r2SCAN run on L12 TiAl3 (Pm-3m), (111) surface, 11.4 Å film finished: calculated band gap = 0.00 eV [experimental value: bulk TiAl3 (phase not stated): band gap 0 eV (metallic, no gap)]
HISS run on BaS3 (Aea2), (100)-oriented surface, d_slab = 6.8 Å (remark: doubtful: it includes the strain energy of another functional's geometry) finished: γ_surf = 0.26 J/m²
r2SCAN run on TlAlMo2O8 (P-3m1), neutral Mo vacancy (V_{Mo}), 36 atoms/cell finished: net spin magnetization integrated over the cell = 6 Bohr magnetons, largest atomic spin magnetic moment = 1.850 Bohr magnetons
r2SCAN run on ordered Rb1.5K0.5AuSb (Pm), neutral Rb vacancy (V_{Rb}) (site 3 of 3), 32 atoms/cell finished: calculated widest band gap in the vicinity of the Fermi level = 1.248 eV, calculated energy gap between occupied and unoccupied states = 0.000 eV
r2SCAN run on YSc3Al2N6 (Cm) finished: volume per atom = 11.0 Å3/atom
PBEsol run on NaScIn2Cl6 (R3), In-site Hg (Hg_{In}) (site 2 of 2), 1 of 8 replaced finished: net spin magnetization integrated over the cell = 1 Bohr magnetons, largest atomic spin magnetic moment = 0.404 Bohr magnetons
HSE06 run on IrSi (P21/c), (010) surface, 15.9 Å film finished: E_vac − EF = 4.75 eV [experimental value: IrSi (Pnma): work function 5.08 eV (photoemission in UHV)]
r2SCAN run on Cs3HSe2O8 (C2/m), Cs-site Rb (Rb_{Cs}) (9-fold site), 1 of 6 replaced (remark: doubtful: the cell isn't fully relaxed) finished: substitutional energy = 0.10 eV
r2SCAN run on InGa3AsSb3 (Pmm2), neutral As vacancy, 32-atom cell, from the pure elements finished: E_f = 2.80 eV
r2SCAN run on Sc4C2F (R-3m), neutral C vacancy (V_{C}), 28-atom supercell, elemental reference states finished: E_f = 2.67 eV
HSE12 run on ordered GaP0.5As0.5 (P21/m), (010)-oriented surface, d_slab = 13.7 Å (remark: doubtful: it includes the strain energy of another functional's geometry) finished: γ_surf = 0.83 J/m²
HSE06 run on CdZn6O7 (C2) finished: ΔEf = -1.45 eV/atom
optB88-vdW run on La4Ir3Cu (Pmm2), neutral Ir vacancy (site 1 of 3), 32-atom cell finished: mean density of states in a window of roughly ±0.4 eV centred on EF = 0.629 states/eV per atom
rev-vdW-DF2 run on SrHSBr (P63mc), (11-20)-oriented surface, d_slab = 11.7 Å (remark: doubtful: it includes the strain energy of another functional's geometry) finished: γ_surf = 0.39 J/m²
OFR2 run on Ta6C5N (Amm2) (remark: doubtful: it includes the strain energy of another functional's geometry) finished: formation energy referenced to the P-62m phases of TaN and TaC = -20.53 meV/atom
HSE06 run on V8Mo (I4/mmm), (100)-oriented surface, d_slab = 13.4 Å finished: E_vac − EF = 3.61 eV
r²SCAN+SOC run on NbIr3 (Pm-3m), Ir-site Ti (Ti_{Ir}), 1 of 24 replaced finished: mean density of states in a window of roughly ±0.4 eV centred on EF = 0.446 states/eV per atom
r2SCAN run on MnAu12Ag3 (P4/mmm), neutral Mn-on-Au antisite defect (Mn_{Au}) (site 3 of 5), 32 atoms/cell finished: mean density of states in a window of roughly ±0.4 eV centred on EF = 0.310 states/eV per atom, degree of spin polarisation around EF = -4.95 %, net spin magnetization integrated over the cell = 13.4 Bohr magnetons, largest atomic spin magnetic moment = 4.456 Bohr magnetons
PBEsol+DMFT run on MnGeSe4 (P2/m) finished: max. long-lived d moment (PM state) = 3.018 Bohr magnetons, largest instantaneous d-shell magnetic moment = 3.280 Bohr magnetons
WC run on CsMnVCl6 (P312), (11-20)-oriented surface, d_slab = 12.6 Å finished: net magnetic moment μ = 0.78 Bohr magnetons per atom
HISS run on SrAu2SiSe4 (I222), (100)-oriented surface, d_slab = 9.8 Å (remark: doubtful: it includes the strain energy of another functional's geometry) finished: γ_surf = 0.45 J/m²
vdW-DF-cx run on hexagonal InGaO3 (P63/mmc), Ga-site Re (Re_{Ga}), 25% Re-doped finished: calculated energy gap between occupied and unoccupied states = 0.000 eV
r²SCAN+rVV10 run on hexagonal MgB2, Mg-site Co (Co_{Mg}), 1 of 8 replaced finished: mean density of states in a window of roughly ±0.4 eV centred on EF = 0.220 states/eV per atom
optB88-vdW run on ordered TiIn0.5Ga0.5 (P4/mmm), Ti-site W (W_{Ti}), 1 of 16 replaced (remark: doubtful: it includes the strain energy of another functional's geometry) finished: substitutional energy = 1.51 eV
r2SCAN run on ordered Sn0.0625Ge0.1875Si0.75 (Cm), neutral Si vacancy (V_{Si}) (site 3 of 12), 48 atoms/cell finished: average nearest-neighbor outward relaxation at the defect site = -0.566 Å, maximum host-atom displacement Δr_max = 2.197 Å
r²SCAN+rVV10 run on CuPN2 (I-42d), Cu-site Pt (Pt_{Cu}), 1 of 8 replaced (remark: doubtful: it includes the strain energy of another functional's geometry) finished: substitutional energy = 2.82 eV
r2SCAN run on TaPd (P4/nmm), (100)-oriented surface, d_slab = 6.6 Å finished: γ_surf = 2.71 J/m²
HSE06 run on RbAgO2 (C2/c), O-site N (N_{O}), 1 of 16 replaced finished: lattice parameter a = 7.013 Å, b lattice parameter = 9.277 Å, cell length c = 5.815 Å, ⟨d⟩ from the doped site to its 2 NNs = 1.988 Å, relative change in mean atomic volume = 0.516 %
rev-vdW-DF2 run on InBr3 (C2/m), two-dimensional crystal, thickness of 2 layers finished: electron affinity = 4.80 eV
PBEsol run on Nb2O5 (P-1), Nb-site Al (Al_{Nb}), 1 of 8 replaced (remark: doubtful: it relaxed to a cell whose proportions differ from the given one's by over 8%) finished: substitutional energy = 4.02 eV
r2SCAN run on Mg3Ge2 (P43212), Ge-site Ga (Ga_{Ge}), 1 of 16 replaced finished: mean density of states in a window of roughly ±0.4 eV centred on EF = 0.258 states/eV per atom
PBEsol run on ZrMoGe (Pnma), (001) surface, 4.1 Å film finished: mean density of states in a window of roughly ±0.2 eV centred on EF = 1.004 states/eV per atom